First-principles data

Q: What does MACE-MPA-0 (machine-learned potential) give for Ba3ZnO4 [R-3c]?
A: The min. optical phonon freq. at Γ (imag. as negative) is 52.68 cm-1.

Q: What does BEEF-vdW give for BaFeCoP2 [C2] (remark: doubtful: it includes the strain energy of another functional's geometry)?
A: The formation energy from the elements is -0.8 eV atom⁻¹.

Q: What does DFT-LDA give for barium iron niobate [P4/mmm] (started as P4/mmm) (remark: doubtful: it includes the strain energy of another functional's geometry)?
A: The formation energy from the elements is -2.8 eV atom⁻¹.

Task: estimate the DD-r2SCANH result for C8H4N2S2 [P2_1/c] (at 4 GPa).
Answer: theoretical band gap 4.2 eV

Task: estimate the r2SCAN meta-GGA result for Sr3Sc2O6 [I4/mmm].
Answer: hole effective mass (harmonic mean over directions) 1.300 m_e

Task: estimate the r2SCAN+rVV10 result for TiMo2Ni [R-3m].
Answer: theoretical band gap 0.0 eV

Q: What does PET-OMat-S (machine-learned potential) give for Ce4Pt3GeIn2 [Amm2] (remark: without LO-TO splitting)?
A: The ω_max(Γ) is 180 cm-1.

Q: What does PET-OMAD-S+D3(BJ) (machine-learned potential) give for AlPGeS [P3m1] (on the lattice of AlPSiS)?
A: The G_Hill is 37.98 GPa, the Hill-averaged Young's modulus is 93.91 GPa, the single-crystal elastic constant C11 is 142.4 GPa, the single-crystal elastic constant C12 is 32.59 GPa, the single-crystal elastic constant C13 is 23.09 GPa and the single-crystal elastic constant C33 is 100.9 GPa.

Q: What does r2SCAN+D3(BJ) give for Bi2SbTe3 [P-3m1] (-3% uniaxial strain along [0001])?
A: The average volume per atom is 33 Å3/atom.

Q: What does PBEsol+DMFT give for NbMnIn [P6_3/mmc]?
A: The max. long-lived d moment (PM state) is 2.621 Bohr magnetons and the largest equal-time local magnetic moment of any d shell is 3.058 Bohr magnetons.

Task: estimate the r2SCAN meta-GGA result for Na2H2Te [C2/c].
Answer: formation energy from the elements -0.7 eV atom⁻¹

Q: What does r2SCAN meta-GGA give for Pd3Mn7 [C2/m] (on the lattice of Pd3Ni7)?
A: The density of states within about 0.2 eV of the Fermi energy is 0.674 states/eV per atom, the near-E_F spin polarization is -36.90 % and the largest on-site spin moment is 3.663 Bohr magnetons.

Task: estimate the DFT (PBEsol) result for iron tetraboride [Pnnm] (+1.5% biaxial strain in the (001) plane).
Answer: density of states within about 0.2 eV of the Fermi energy 0.390 states/eV per atom, elastic strain energy 5.965 meV per atom and ⟨σ_∥⟩ (tension positive) 8.961 GPa

Task: estimate the HSE03 result for β-tungsten monoboride [Cmcm] (+2.4% biaxial strain in the (001) plane, other dimensions held).
Answer: density of states within about 0.2 eV of the Fermi energy 0.372 states/eV per atom, Fermi velocity averaged over the Fermi surface 7.144 10⁵ m/s, elastic strain energy 30.13 meV per atom and ⟨σ_∥⟩ (tension positive) 18.37 GPa

Task: estimate the HISS+SOC result for CuAuBi2Te6 [Cm] (+1.6% uniaxial strain along [001]) (remark: doubtful: the gap is so narrow that the bands may be crossed or inverted).
Answer: theoretical band gap 0.1 eV

Q: What does GW (G0W0 from PBE) give for SnSSe [P6_3mc] (+1% biaxial strain in the (0001) plane)?
A: The theoretical band gap is 1.4 eV.
In the lab, SnSSe (alloy, P-3m1) shows a band gap of 1.59 eV (nanostructure, diffuse reflectance).

Q: What does DFT (PBEsol) give for Fe7Sn7F34 [C2/m] (remark: not the ground state)?
A: The net magnetization is 0.7 μB/atom.

Task: estimate the DFT (PBEsol) result for ordered Sn0.4Ge0.6 [R3m].
Answer: formation energy from the elements 0.0 eV atom⁻¹

Q: What does HSE06 hybrid DFT give for UAu2 [Cmmm] (+2% biaxial strain in the (001) plane)?
A: The density of states within about 0.4 eV of the Fermi energy is 0.583 states/eV per atom, the elastic strain energy is 13.74 meV per atom and the ⟨σ_∥⟩ (tension positive) is 5.083 GPa.

Task: estimate the r2SCAN meta-GGA result for chromium(II) sulfide [P6_3/mmc] (on the lattice of CrSe) (remark: doubtful).
Answer: Fermi velocity averaged over the Fermi surface 2.825 10⁵ m/s

Task: estimate the r2SCAN+SOC result for PbSnS3 [Cmcm].
Answer: hole effective mass (harmonic mean over directions) 0.606 m_e

Q: What does r2SCAN meta-GGA give for PdCu2Te6 [P-31m] (+1.5% biaxial strain in the (0001) plane, other dimensions held)?
A: The density of states within about 0.2 eV of the Fermi energy is 0.511 states/eV per atom, the elastic strain energy is 4.616 meV per atom and the ⟨σ_∥⟩ (tension positive) is 2.122 GPa.

Q: What does r2SCAN meta-GGA give for Fr3RbNa2BiAs [P3m1] (remark: doubtful: the gap is so narrow that the bands may be crossed or inverted)?
A: The theoretical minimum direct band gap is 0.136 eV.

Task: estimate the PBEsol+DMFT result for CoPt2Cu2Al [Fmm2] (at 3 GPa).
Answer: theoretical band gap 0.0 eV

Task: estimate the DFT-LDA result for ordered NaSe0.5S0.5 [P6_3mc] (-1.6% biaxial strain in the (10-10) plane).
Answer: average volume per atom 21 Å3/atom

Task: estimate the r2SCAN+D3(BJ) result for C8H7BrS2 [P-1].
Answer: electron effective mass 2.84 m_e

Task: estimate the DFT (PBEsol) result for GaAlB2P4 [P3m1].
Answer: formation energy from the elements -0.2 eV atom⁻¹

Task: estimate the DFT (PBEsol) result for BaLa5Se8 [I-4].
Answer: bulk modulus 67 GPa

Q: What does HSE06 hybrid DFT give for NaBaZnBi [F-43m]?
A: The theoretical minimum direct band gap is 0.962 eV.

Task: estimate the HSE06 hybrid DFT result for Sc3InAl2N6 [Amm2] (+2.4% uniaxial strain along [010]).
Answer: average volume per atom 11 Å3/atom

Q: What does HSE06 hybrid DFT give for Ba2IrN6 [Fm-3m]?
A: The min. optical phonon freq. at Γ (imag. as negative) is -680.6 cm-1.

Task: estimate the DFT (PBEsol) result for Zr3TaC2N2 [R-3m] (+2% biaxial strain in the (0001) plane).
Answer: average volume per atom 12 Å3/atom